Formula; Symmetry; System; Theory; Remark; Result; observed
Cd3Mn3O8; C2/m; +1.5% uniaxial strain along [010], other dimensions held; DFT (PBEsol); -; net moment 0.76 μB/atom; -
Hf3N8Sn3; P-6; at 10 GPa; PET-OMat-S (machine-learned potential); -; volume 15.4 Å³/atom; -
SSb2SeTe; -; sheet, +3% biaxial strain in its plane; HSE06@PBE; doubtful; electron affinity 4.41 eV; -
wurtzite BrLi; -; -; PBE0; -; calculated smallest direct gap 6.913 eV; BrLi (Fm-3m): band gap = 7.9 eV
AlCoCu; P3m1; on the lattice of CoAgAl; DFT (PBEsol); -; net moment 0.43 μB/atom; -
GeSi3; R3m; +1% biaxial strain in the (0001) plane; r2SCAN meta-GGA; -; volume 21.1 Å³/atom; -
InS; P63/mmc; -; PBE+D3(BJ); -; volume 26.1 Å³/atom; InS (Pnnm): volume = 23.29 Å³/atom (diffraction)
HfO4Zr; P21/m; on the lattice of HfTiO4; r2SCAN meta-GGA; -; "lowest optical phonon at the zone centre (negative if imaginary) 46.22 cm⁻¹; mean electronic relative permittivity 3.138; long-wavelength refractive index (mean over directions) 1.772"; -
Mn6ScSi3Sn3; P-6m2; +2.4% biaxial strain in the (0001) plane; DFT (PBEsol); -; "lattice constant a 5.214 Å; lattice constant c 8.391 Å; density 6.849 g/cm³; mean distance to the nearest neighbour 2.575 Å; shortest distance from Mn to its first shell of neighbours 2.497 Å; longest distance from Mn to its first shell of neighbours 2.706 Å"; -
Ni3Pd; P4/mmm; -1.2% uniaxial strain along [110]; AM05; -; calculated band gap 0.00 eV; -
BGaN2; Pmm2; at 1.5 GPa; GW (G0W0@PBE); -; calculated band gap 3.69 eV; -
Ti2SiGe; Immm; -; AM05; -; energy of formation -0.59 eV/atom; -
As2PbSi; P3m1; -; DFT (PBEsol); -; volume 26.7 Å³/atom; -
CoFeNi; I4mm; at 8 GPa; DFT (PBE); -; change in volume -3.813 %; -
HgMn3Te4; P-3m1; -; PET-OMat-S (machine-learned potential); without LO-TO splitting; top optical phonon 184 cm-1; -
Mn2SSe; C222; +3.38% shear strain between [001] and [100]; DFT (PBEsol); -; calculated band gap 1.04 eV; -
Fe5NiO8; R-3m; +1.5% biaxial strain in the (10-10) plane; DFT (PBE); "not the ground state; doubtful: the run may have ended in a false, metastable or unconverged electronic or spin state"; "density of states within about 0.4 eV of the Fermi level 0.719 states/eV per atom; spin polarisation near the Fermi level -93.30 %; largest spin moment on one atom 3.500 μB; energy relative to the unstrained cell 6.104 meV/atom; mean in-plane stress, positive in tension 3.565 GPa"; -
Mg2SnSiO6; R3; +0.75% biaxial strain in the (10-10) plane; rigid-ion Morse (force field); -; "energy relative to the unstrained cell 1.013 meV/atom; mean in-plane stress, positive in tension 2.059 GPa"; -
Ge2O6Sn; C2; +2% biaxial strain in the (010) plane, other dimensions held; DFT (PBEsol); doubtful; shortest distance from O to its first shell of neighbours 1.763 Å; -
MgO2Zn; P3m1; P3m1 order with 33% unlike pairs; rigid-ion Morse (force field); -; volume 11.8 Å³/atom; -
hcp Ni; P63/mmc; -; DFT (PBEsol); -; "density of states within about 0.2 eV of the Fermi level 2.065 states/eV per atom; spin polarisation near the Fermi level -83.09 %; largest spin moment on one atom 0.670 μB"; Ni (Fm-3m): ordered moment = 0.6 μB (for Ni, reduced to saturation at 0 K)
Sn3SiC4; P-43m; -1.6% biaxial strain in the (001) plane; HSE06@PBE; -; calculated band gap 2.26 eV; -
Ba3Mo2O7; I4/mmm; on the lattice of Ba3Zr2O7; DFT (PBEsol); -; density of states within about 0.4 eV of the Fermi level 0.391 states/eV per atom; -
Mn2Sb2Yb; P-3m1; -2% biaxial strain in the (0001) plane; DFT (PBEsol); -; volume 23.3 Å³/atom; unstrained Mn2Sb2Yb (P-3m1): volume = 26.35 Å³/atom (diffraction)